Calculated properties

formula, symmetry, case, method, remark, result, experiment
RuNi2Al3, P-3m1, -, r2SCAN, -, lattice constant a 4.106 Å; length of lattice vector c 5.052 Å; calculated density 6.740 g/cm3; average nearest-neighbor distance 2.504 Å, -
Cu2Al2SiGeSe8, No. 5, -, r2SCAN, -, mean atomic volume 23.5 Å^3/atom, -
TiZnMg2, No. 123, -, PBEsol, -, DOS within ~0.2 eV of EF 0.856 states/eV per atom; Fermi-surface average of vF 3.177 10⁵ m/s, -
sodium hexafluoroplatinate(IV), No. 164, -, rev-vdW-DF2, -, harmonic mean of the directional hole effective masses 3.410 m_0, -
InGa4AlP6, No. 25, -, HSE06, doubtful, average electron effective mass 0.37 m_0, -
WP, P63/mmc, -, HSE06, -, calculated band gap Eg 0.00 eV, "WP (B31, Pnma): band gap 0 eV (a metal, no gap)"
RbNa2MnO4, I-4, -, r2SCAN, -, largest atomic spin magnetic moment 1.696 Bohr magnetons, -
As2S2Te, No. 160, -, rev-vdW-DF2, -, harmonic mean of the directional hole effective masses 0.359 m_0, -
Mn4FeRu3Ni4Sn4, P-43m, -, PBEsol, -, DOS within ~0.4 eV of EF 0.676 states/eV per atom; near-EF spin polarization -2.77 %; largest atomic spin magnetic moment 3.434 Bohr magnetons, -
wolframite indium orthotantalate, -, -1% biaxial strain parallel to (001), PBEsol, -, strain-induced change in total energy 2.427 meV/atom; mean in-plane stress σ∥ (positive = tensile) -2.983 GPa, -
Hf2Zr6ON, No. 225, -, SevenNet-0 (machine-learned potential), -, mean atomic volume 18.8 Å^3/atom, -
SrGe2P2, No. 166, -, r2SCAN, doubtful: it includes the strain energy of another functional's geometry, ΔEf -0.45 eV/atom, -
Mg5Sn3, No. 123, lattice fixed to that of Cd5Sn3, HSEsol, -, calculated band gap Eg 0.00 eV, -
LiCd2GaTe4, No. 121, -, WC, -, calculated smallest direct gap 1.157 eV, -
La2YAu3O6, No. 12, -, HSE06, -, calculated smallest direct gap 3.668 eV, -
PbSn4ZnSe6, No. 10, -, optB88-vdW, -, ΔEf -0.52 eV/atom, -
Mg2ScVO6, No. 146, -, HSE06, -, average electron effective mass 3.45 m_0, -
CdPO2F, No. 11, -, MVS, doubtful, harmonic mean of the directional hole effective masses 1.527 m_0, -
CoZn13, No. 12, -, MACE-MPA-0 (machine-learned potential), -, mean atomic volume 14.5 Å^3/atom, volume 14.32 Å³/atom (diffraction)
Ag2CuAl5, No. 65, -2.25% biaxial strain parallel to (010), EAM (force field), -, mean atomic volume 16.0 Å^3/atom, -
PdAuIn, No. 107, "ε = -2.25% along [001], all other strain components zero", r2SCAN, -, average nearest-neighbor distance 2.822 Å; shortest Au–X distance (X in the first shell) 2.841 Å; longest Au bond length in the first coordination shell 2.863 Å, -
HfTiAsSb, P3m1, P3m1 order with 12% unlike pairs, r2SCAN, -, ΔEf -0.80 eV/atom, -
Ca2Ni3CuSiGe, No. 156, -, PBEsol, -, K0 81 GPa, -
SnGe7C2, No. 119, under uniaxial strain of +1.5% in the [100] direction, GFN1-xTB (tight binding), -, mean atomic volume 20.0 Å^3/atom, -
LaCu2BiO2Te2, Cm, -, SOGGA, doubtful: it includes the strain energy of another functional's geometry, E − E(P4mm ordering) -4.532 meV/atom, -
Cs2MoI3Br3, No. 164, -, r2SCAN, -, DOS within ~0.4 eV of EF 0.483 states/eV per atom; near-EF spin polarization 76.34 %; largest atomic spin magnetic moment 1.895 Bohr magnetons, -
Xe, P63/mmc, -2.4% biaxial strain in the (0001) plane, r2SCAN+D3(BJ), -, strain-induced change in total energy 1.856 meV/atom; mean in-plane stress σ∥ (positive = tensile) -0.220 GPa, -
HfSe3, P21/m, -, r2SCAN+D3(BJ), -, mean atomic volume 23.4 Å^3/atom, -
VW4Ge3, No. 140, -, PET-OMAD-S (machine-learned potential), -, second-order elastic constant C44 93.23 GPa; polycrystalline Poisson's ratio ν (Hill average) 0.298; longitudinal wave velocity of the polycrystalline aggregate 5.154 km/s; isotropic aggregate VS 2.765 km/s; elastic-constant Debye temperature TD 376.0 K, -
C7H10O5, No. 1, -, r2SCAN+rVV10, doubtful, harmonic mean of the directional hole effective masses 6.862 m_0, -
Mn2CuGa, F-43m, -, LDA, -, DOS within ~0.2 eV of EF 0.554 states/eV per atom; Fermi-surface average of vF 1.752 10⁵ m/s; near-EF spin polarization -42.10 %; largest atomic spin magnetic moment 2.300 Bohr magnetons, -
MnPt5Zn4, No. 123, -, HSE06, -, calculated band gap Eg 0.00 eV, -